DFT results

According to PBE, Co9Pt2Pd intermetallic (P4/mmm) has a density of states within about 0.4 eV of the Fermi level of 1.154 states/eV per atom, a spin polarisation near the Fermi level of -67.71 % and a largest spin moment on one atom of 1.782 μB. At the r2SCAN level, ilmenite-type LiTaO3 (R-3) shows an energy of formation of -2.89 eV/atom. As measured, LiTaO3 (hexagonal, R3c) has a formation enthalpy of -2.9418 eV/atom (298 K). At the r2SCAN level, PtAg3 intermetallic (Cmmm) (remark: doubtful: it includes the strain energy of another functional's geometry) shows an energy of formation of 0.01 eV/atom. According to LDA, β-MgCl2 (P-3m1) has a bulk modulus of 27 GPa. According to MACE-MPA-0 (machine-learned potential), Nb4TiC2N3 (P-6m2) (remark: without LO-TO splitting) has a top optical phonon of 581 cm-1. At the LDA level, CrMn2GaN (P4/mmm) (P4/mmm order with 67% unlike pairs) shows a density of 7.988 g/cm³ and a mean distance to the nearest neighbour of 2.005 Å. According to r2SCAN+D3(BJ), CdZn2S2Te (Imm2) (remark: doubtful: it includes the strain energy of another functional's geometry) has an energy of formation of -0.76 eV/atom. According to PBEsol, TaCoW2 intermetallic (F-43m) (remark: not the ground state) has a net moment of 0.39 μB/atom. At the PBEsol level, Ag2MgHfSe4 (silver magnesium hafnium selenide) (P-3m1) shows a volume of 24.1 Å³/atom. According to PBE, δ3-molybdenum mononitride (+2% biaxial strain in the (0001) plane) has a volume of 10.4 Å³/atom. Measurements on unstrained MoN (P63mc) find a volume of 10.01 Å³/atom (diffraction). At the PET-OMAD-S (machine-learned potential) level, ordered CdS0.25Se0.5Te0.25 (P3m1) (-1% biaxial strain in the (0001) plane) shows an energy relative to the unstrained cell of 1.362 meV/atom and a mean in-plane stress, positive in tension of -0.769 GPa. According to PBEsol, Sn3CGe2 (I-4m2) has a density of states within about 0.2 eV of the Fermi level of 0.186 states/eV per atom.